Simulation summary

Compound & Space group & System & lab value & Theory & Remark & Result \\
\hline
cubic Cs$_{2}$LiLuF$_{6}$ & Fm-3m, cubic & - & - & PBE0 & - & ΔE$_{f}$ -3.44 eV per atom \\
full-Heusler Ni$_{2}$MnSn & - & - & - & r2SCAN+rVV10 & - & volumetric mass density 8.97 g/cm3; energy above the convex hull of competing phases 0 meV per atom; cohesive energy E$_{c}$ 4.45 eV per atom; total DOS at the Fermi energy 0.49 per eV per atom \\
monoclinic Ca$_{4}$Gd$_{3}$At$_{17}$ & C2/m, monoclinic & - & - & r2SCAN & the magnetic order is undecided & site magnetic moment (max.) 7.03 Bohr magnetons; volume magnetization μ$_{0M}$ 0.07 T \\
tetragonal RaTe$_{2}$ & I4/mcm, tetragonal & - & - & HSE06 & - & computed smallest direct band-gap energy E$_{g}$,dir 1.91 eV \\
monoclinic Cu$_{2}$CdSe$_{6}$ & P2$_{1}$/c, monoclinic & - & - & r2SCAN & - & volume 21.1 Å³ per atom \\
monoclinic Hg$_{2}$Pt$_{3}$O$_{8}$ & C2/m, monoclinic & - & - & r2SCAN & - & magnetization M 0.00 Bohr magnetons per atom \\
Mn5Ge2P & Cmcm & - & - & r2SCAN & the magnetic order is undecided & site magnetic moment (max.) 3.33 Bohr magnetons; volume magnetization μ$_{0M}$ 1.61 T; Fermi-level spin polarization magnitude 11 %; FM stabilisation energy against the most favourable competing order 3 meV per magnetic atom \\
orthorhombic TaIrBe & Pnma, orthorhombic & - & - & PBEsol & - & volume 13.1 Å³ per atom \\
trigonal Na$_{2}$FeIO$_{6}$ & P-31c, trigonal & - & - & r2SCAN & - & magnetization M 0.00 Bohr magnetons per atom \\
monoclinic TlAuI$_{2}$ & C2/m, monoclinic & - & - & HSE06 & - & computed smallest direct band-gap energy E$_{g}$,dir 3.56 eV; volumetric mass density 5.66 g/cm3; energy above the convex hull of competing phases 11 meV per atom \\
orthorhombic MgBeO$_{2}$ & Cmc2$_{1}$, orthorhombic & - & - & HSE06 & - & magnetization M 0.00 Bohr magnetons per atom \\
Li2AlRhS4 & C2/c & - & - & r2SCAN & - & volume 15.8 Å³ per atom \\
trigonal La$_{2}$Cd$_{3}$Cl$_{12}$ & P-3, trigonal & non-spin-polarized & - & r2SCAN+rVV10 & - & shear modulus 14 GPa; E-modulus 37.1 GPa \\
CdI2-type MnI$_{2}$ & - & - & - & r2SCAN+U+rVV10 & - & magnetization M 0.00 Bohr magnetons per atom \\
orthorhombic Ba$_{2}$YInTe$_{5}$ & Cmc2$_{1}$, orthorhombic & - & - & r2SCAN+rVV10 & - & compression modulus 33 GPa \\
rhombohedral Si$_{9}$Sb & R3m, rhombohedral & - & - & r2SCAN+rVV10 & - & volume 21.6 Å³ per atom \\
monoclinic ZnNi$_{4}$O$_{5}$ & C2/m, monoclinic & - & - & r2SCAN+U & - & site magnetic moment (max.) 1.67 Bohr magnetons; volume magnetization μ$_{0M}$ 0.00 T; FM stabilisation energy against the most favourable competing order -81 meV per magnetic atom \\
cubic RuOsAl$_{2}$ & Fm-3m, cubic & - & - & r2SCAN & - & volumetric mass density 10.72 g/cm3; energy above the convex hull of competing phases 21 meV per atom; cohesive energy E$_{c}$ 5.98 eV per atom; total DOS at the Fermi energy 0.69 per eV per atom \\
orthorhombic Co$_{3}$B & Pnma, orthorhombic & - & ordered moment 1.116 μB (for Co, saturation magnetization), net moment 0.825 μB/atom (at a low temperature, on a bulk sample) & r2SCAN & - & site magnetic moment (max.) 1.52 Bohr magnetons; volume magnetization μ$_{0M}$ 1.34 T; Fermi-level spin polarization magnitude 62 %; FM stabilisation energy against the most favourable competing order 43 meV per magnetic atom \\
orthorhombic LuScNi$_{2}$ & Pmmn, orthorhombic & - & - & r2SCAN & - & magnetization M 0.00 Bohr magnetons per atom \\
LaPdBi & F-43m & - & Young's modulus 83 GPa (half-Heusler, polycrystal, spark plasma sintered, PEM) & r2SCAN+rVV10 & - & shear modulus 36 GPa; E-modulus 95 GPa \\
tetragonal Na$_{2}$MgC$_{4}$ & P4$_{2}$/nmc, tetragonal & - & - & PBEsol & - & ΔE$_{f}$ 0.35 eV per atom \\
triclinic Mn$_{3}$Ga$_{4}$Si$_{3}$N$_{10}$ & P1, triclinic & - & - & r2SCAN & - & volumetric mass density 5.04 g/cm3; energy above the convex hull of competing phases 35 meV per atom; cohesive energy E$_{c}$ 5.00 eV per atom \\
monoclinic TaNiIr & P2$_{1}$/m, monoclinic & - & - & r2SCAN & - & volumetric mass density 16.65 g/cm3; energy above the convex hull of competing phases 76 meV per atom; cohesive energy E$_{c}$ 7.05 eV per atom; total DOS at the Fermi energy 0.62 per eV per atom \\